DFT results

[DFT-LDA] NbV4In (space group F-43m): density of states within about 0.4 eV of the Fermi energy = 1.265 states/eV per atom
[GGA-PBEsol] SnTe5 (space group No. 10): frequency of the lowest Γ-point optical mode (negative values denote imaginary frequencies) = 29.86 cm⁻¹
[HSE06 hybrid DFT] As2GaIn (space group No. 26), (110) face, 3.6 Å film: surface energy γ = 0.4 J/m²
[r2SCAN meta-GGA] InPtTh (space group No. 189): density of states within about 0.4 eV of the Fermi energy = 0.459 states/eV per atom
[WC] Ni2In3 (space group P-3m1): density of states within about 0.4 eV of the Fermi energy = 0.354 states/eV per atom
[HISS+SOC] AuPtTi (space group No. 107), (110) face, 7.1 Å film: E_vac − EF = 4.9 eV
[mBEEF] AgCl3Na2 (space group No. 71), (010) face, 11.1 Å film: valence band maximum below the vacuum level = 6.1 eV
[PET-OMAD-S (machine-learned potential)] La2PSe (space group No. 15): Debye characteristic temperature from elastic data = 223.2 K
[HSE06 hybrid DFT] AuW3 (space group No. 223): density of states within about 0.4 eV of the Fermi energy = 0.530 states/eV per atom
[GGA-PBEsol] Ti4TaRu (space group C2/m), Hf substituting for Ti (next to 1 Ru), 1 in 24: substitution energy E_sub = 0.4 eV
[GGA-PBEsol] In5Ti2 (space group No. 127), Ag_In center (site 1 of 2), 1 in 20: density of states within about 0.4 eV of the Fermi energy = 0.719 states/eV per atom
[r2SCAN meta-GGA] C15 TaV2, Cd_V center, 1 in 16: density of states within about 0.4 eV of the Fermi energy = 0.851 states/eV per atom
[GGA-PBEsol] CuHfPd2, (100)-oriented film, about 8 Å thick ({110} on the underlying tetragonal axes), with Au for the outermost Cu: E_vac − EF = 4.5 eV
[r2SCAN meta-GGA] FeTi3 (space group No. 63): a = 2.951 angstrom, unit-cell parameter b = 10.08 angstrom, c-axis length = 8.284 angstrom
[GGA-PBEsol] MgSrZn (space group No. 187), (11-20) face, 12.0 Å film: average nearest-neighbor distance ⟨dNN⟩ = 2.932 angstrom, film thickness t from the outermost nuclear positions = 9.771 angstrom, min. internuclear distance = 2.674 angstrom
[GAM] monoclinic wolframite-type CuWO4 (space group P2/c), Y substituting for W, 1 in 4 (remark: not the ground state; doubtful: the moment doesn't fit the electron count, so bands are partly filled on this k-mesh): computed largest gap near EF = 1.893 eV, computed highest occupied to lowest unoccupied eigenvalue gap = 0.000 eV; vs lab value: undoped CuWO4 (triclinic, wolframite-related, P-1): band gap = 2.3 eV (300 K, optical absorption)
[HSE06 hybrid DFT] As2InPd7Sb2 (space group No. 12), (001) face, 15.1 Å film (remark: doubtful: it includes the strain energy of another functional's geometry): surface energy γ = 1.3 J/m²
[HSE06 hybrid DFT] Ni4Cu5 (space group I4/mmm), (100) surface, 11.2 Å film (remark: doubtful: the cells may be in different spin or electronic states, so their differences needn't come from the stated change): density of states within about 0.2 eV of the Fermi energy = 0.239 states/eV per atom, spin polarization near EF = -15.75 %, maximum atom-resolved spin moment = 0.938 Bohr magnetons
[HSE06 hybrid DFT] Mo2Ta2W3 (space group No. 12), Hf_Ta center, 1 in 8 (remark: doubtful: it includes the strain energy of another functional's geometry): substitution energy E_sub = 1.0 eV
[TM] Nb2RhCo2 (space group P4/mbm), neutral Co vacancy, 30-atom cell: density of states within about 0.4 eV of the Fermi energy = 0.912 states/eV per atom
[r2SCAN+rVV10] Co4Ir8Mo3Ta (space group No. 8) (remark: doubtful: it includes the strain energy of another functional's geometry): enthalpy of mixing ΔH_mix from the Ama2 end members TaIr2Co and MoIr2Co = -3.477 meV/atom
[GGA-PBEsol] Hg4Se2Te3Zn (space group No. 160): Hill shear modulus = 14.50 GPa, E_VRH = 39.34 GPa, single-crystal elastic constant C11 = 66.53 GPa, single-crystal elastic constant C12 = 35.06 GPa, single-crystal elastic constant C13 = 32.22 GPa, single-crystal elastic constant C33 = 78.33 GPa
[r2SCAN meta-GGA] K2PdF6 (space group P-3m1), neutral K vacancy, 27-atom cell: cell spin magnetic moment = 1 Bohr magnetons, maximum atom-resolved spin moment = 0.141 Bohr magnetons
[GGA-PBEsol] CoCu3 (space group No. 187), (11-20) face, 3.7 Å film (remark: doubtful): density of states within about 0.2 eV of the Fermi energy = 0.627 states/eV per atom
[r2SCAN meta-GGA] KO8S2V (space group No. 148), neutral Vac_S center, 36-atom cell: avg. 1NN radial relaxation around the defect (+ outward, − inward) = 0.304 angstrom, largest displacement of a host atom = 0.555 angstrom
[r2SCAN meta-GGA] Al4Au3MgSr2 (space group No. 115), neutral Au_Al center (site 2 of 3), 30-atom cell: avg. 1NN radial relaxation around the defect (+ outward, − inward) = 0.163 angstrom, largest displacement of a host atom = 0.167 angstrom
[BEEF-vdW] IrPtGe2 (space group P21/m), (001) surface, 6.2 Å film: density of states within about 0.2 eV of the Fermi energy = 0.421 states/eV per atom
[HISS] UB₂O₆, Zn dopant on a B site in a sheet, 1 in every 6 substituted: computed largest gap near EF = 3.720 eV, computed highest occupied to lowest unoccupied eigenvalue gap = 1.830 eV, cell spin magnetic moment = 1 Bohr magnetons, maximum atom-resolved spin moment = 0.649 Bohr magnetons
[GGA-PBEsol] Ag3AlGa2S5Se (space group No. 1): cell volume per atom = 21 A^3/atom
[r2SCAN meta-GGA] SnGeSe2 (space group Cm), neutral Ge-on-Se antisite (site 1 of 8), 48-atom cell, from the pure elements (remark: doubtful: it includes the strain energy of another functional's geometry): ΔEf = 1.6 eV
[r2SCAN+D4] Bi2O2Sr2Te3 (space group No. 12), (010) face, 4.2 Å film: computed electronic band gap = 1.9 eV
[DSH] AsIn2P (space group No. 156), neutral V_As center (site 1 of 4), 48-atom cell (remark: doubtful): computed largest gap near EF = 0.324 eV, cell spin magnetic moment = 1 Bohr magnetons